{"formula": "orthorhombic Ge2TeS6", "sg": "C2221", "xc": "r2SCAN+rVV10", "enthalpy of formation [eV/atom]": -0.2}
{"formula": "rhombohedral MnAl3C3", "sg": "R3m", "xc": "r2SCAN", "highest magnetic moment on any atom [μB]": 2.72, "saturation magnetization [T]": 0.00, "magnitude of the spin polarization at the Fermi level [%]": 0.00, "energy gain of the FM state over the most stable alternative spin configuration [meV per magnetic atom]": -80}
{"formula": "trigonal Ni2Cu3Bi3", "sg": "P3", "xc": "r2SCAN+rVV10", "D_calc [g/cm^3]": 9.77, "energy above the lowest-energy combination of other phases [meV atom⁻¹]": 45, "cohesive energy (E_coh) [eV/atom]": 3.69, "DOS at the Fermi level [per eV per atom]": 0.51}
{"formula": "NiAs-type vanadium monotelluride", "sg": "P63/mmc", "xc": "HSE06+D3", "magnetization M [Bohr magnetons per atom]": 0.0}
{"formula": "monoclinic rhodium vanadate", "sg": "P2/c", "xc": "r2SCAN", "enthalpy of formation [eV/atom]": -1.8}
{"formula": "rhombohedral NaOsO3", "sg": "R-3", "xc": "r2SCAN", "enthalpy of formation [eV/atom]": -1.4}
{"formula": "monoclinic TaNbOs6Ir2", "sg": "C2", "xc": "r2SCAN", "enthalpy of formation [eV/atom]": -0.2}
{"formula": "Mg5O3", "sg": "Immm", "xc": "r2SCAN", "enthalpy of formation [eV/atom]": -1.9}
{"formula": "Co2NbMoS6", "sg": "C2/m", "xc": "r2SCAN+rVV10", "remark": "the magnetic order is undecided", "magnetization M [Bohr magnetons per atom]": 0.0}
{"formula": "tetragonal Mn5AgAs2", "sg": "I4/mcm", "xc": "r2SCAN+rVV10", "highest magnetic moment on any atom [μB]": 3.91, "saturation magnetization [T]": 0.00, "magnitude of the spin polarization at the Fermi level [%]": 0.00, "energy gain of the FM state over the most stable alternative spin configuration [meV per magnetic atom]": -84}
{"formula": "ZrAg3Si", "sg": "P21/m", "xc": "r2SCAN", "D_calc [g/cm^3]": 8.41, "energy above the lowest-energy combination of other phases [meV atom⁻¹]": 33, "cohesive energy (E_coh) [eV/atom]": 4.15, "DOS at the Fermi level [per eV per atom]": 0.28}
{"formula": "tetragonal Ni2Pd3", "sg": "I4/mmm", "xc": "r2SCAN", "mean atomic volume [Å³ per atom]": 13}
{"formula": "LiBiS2", "sg": "Pnma", "xc": "HSE06 with spin-orbit coupling", "difference between the direct and fundamental band gaps (HSE06+SOC) [eV]": 0.14, "decrease in the HSE06 bandgap on including SOC [eV]": 0.38}
{"formula": "hexagonal BaCaSi(10-10) slab", "sg": "P-62m", "xc": "r2SCAN", "E_surf [J/m2]": 0.7}
{"formula": "TlIn5S8", "sg": "C2/m", "xc": "r2SCAN", "bulk modulus B0 [GPa]": 44}
{"formula": "orthorhombic Mo3N4", "sg": "Cmcm", "xc": "r2SCAN", "magnetization M [Bohr magnetons per atom]": 0.0}
{"formula": "tetragonal LiZn2AlTe4", "sg": "I-42m", "xc": "r2SCAN+rVV10", "modulus of rigidity (G) [GPa]": 20, "modulus of elasticity [GPa]": 51}
{"formula": "Ni2CoMoO6", "sg": "Pna21", "xc": "r2SCAN+U", "enthalpy of formation [eV/atom]": -1.5}
{"formula": "1T-chromium diselenide", "xc": "PBEsol+DMFT at 600 K with a fixed double counting, paramagnetic", "DMFT gap in the paramagnetic phase [eV]": 0.0, "largest unscreened (instantaneous) local moment along one axis within DMFT [μB]": 3.11, "max. long-lived local moment mz (DMFT, PM phase) [μB]": 2.76, "observed": "CrSe2 (1H (trigonal prismatic) monolayer, P63/mmc): band gap = 0.75 eV (monolayer, film, nanostructure, scanning tunneling spectroscopy)"}
{"formula": "Gd2Mg2O5", "sg": "P-1", "xc": "r2SCAN", "remark": "the magnetic order is undecided", "magnetization M [Bohr magnetons per atom]": 0.0}
{"formula": "cubic GdNi2O4(311) slab", "sg": "Fd-3m", "xc": "r2SCAN", "E_surf [J/m2]": 1.0}
{"formula": "triclinic CrSnSeO4", "sg": "P1", "xc": "r2SCAN+U+rVV10", "D_calc [g/cm^3]": 5.46, "energy above the lowest-energy combination of other phases [meV atom⁻¹]": 51}
{"formula": "La3CuO5", "sg": "P63/mmc", "xc": "r2SCAN", "enthalpy of formation [eV/atom]": -2.9}
{"formula": "orthorhombic ScWGe2", "sg": "Pbam", "xc": "r2SCAN", "calculated band gap [eV]": 0.0}